formula, symmetry, case, experimental value, theory, remark, result
BaSrPb2Se4, P2/m, -, -, DFT (r2SCAN), -, isotropic shear modulus μ (Hill approximation) 25.89 GPa; isotropic Young's modulus in the Voigt–Reuss–Hill (VRH) scheme 65.44 GPa; Voigt-Reuss-Hill Poisson ratio ν_VRH 0.264; polycrystalline longitudinal elastic wave velocity v_l 3.594 km/s; S-wave velocity of the polycrystalline material 2.036 km/s
Rb4RuO4, C2/m, -, -, DFT (PBEsol), -, net spin moment 0.22 Bohr magnetons per atom
ordered Sn0.375Ge0.3125Si0.3125, "P3m1, trigonal", (0001) in-plane biaxial strain of -1%, -, DFT (r2SCAN), -, cell volume per atom 25.8 Å³ per atom
TiGe2O6, "P-31m, trigonal", -, -, DFT (PBEsol), -, direction-averaged hole mass m_h (harmonic mean) 1.028 m_0; isotropic shear modulus μ (Hill approximation) 137.7 GPa; isotropic Young's modulus in the Voigt–Reuss–Hill (VRH) scheme 345.1 GPa; C11 429.4 GPa; C12 169.2 GPa
ordered InP0.375Sb0.625, "Cm, monoclinic", ordered Cm structure with 42% unlike-atom pairs, -, MS-B86bl, doubtful: it includes the strain energy of another functional's geometry, total energy minus that of the Cm configuration in which 54% of pairs are unlike 4.024 meV/atom
CH3Cl3Sn, "Pnma, orthorhombic", at p = 6 GPa, "CH3Cl3Sn (Pnma) at ambient pressure: volume = 20.38 Å³/atom (293 K, diffraction)", r2SCAN+D3(BJ), -, cell volume per atom 14.7 Å³ per atom
AlGa4NP4, "P1, triclinic", -, -, DFT (r2SCAN), -, computed band gap 1.94 eV
Zn2STe, R3m, -, -, rev-vdW-DF2, -, cell volume per atom 24.7 Å³ per atom
RhNiCu2Al4, "Amm2, orthorhombic", -, -, DFT (PBEsol), -, cell volume per atom 12.7 Å³ per atom
Tl2O6BrCl, "R3m, rhombohedral", -, -, BLYP, -, incompressibility 13 GPa
InAsF6, "R-3, rhombohedral", -, -, mBEEF, -, formation enthalpy -2.26 eV/atom
CsAu2Br3, "Cmcm, orthorhombic", -, -, DFT (PBEsol), -, computed E_g (direct) 1.427 eV
SbNO, "I212121, orthorhombic", uniaxial [001] strain of -4.5%, -, MS2, -, electron effective mass 0.46 m_0
Co2NiGa, "P4/mmm, tetragonal", -, -, DFT (r2SCAN), -, cell volume per atom 11.4 Å³ per atom
ScCsSe2O8, P-3m1, -, -, DD-RSH-CAM, -, computed band gap 8.67 eV
Ne, "Im-3m, cubic", (001) in-plane biaxial strain of +1%, "unstrained Ne (solid, Fm-3m): electron mass = 0.5 m_e (from Wannier series of Xe impurity, impurity exciton spectra)", DFT (LDA), -, electron effective mass 0.72 m_0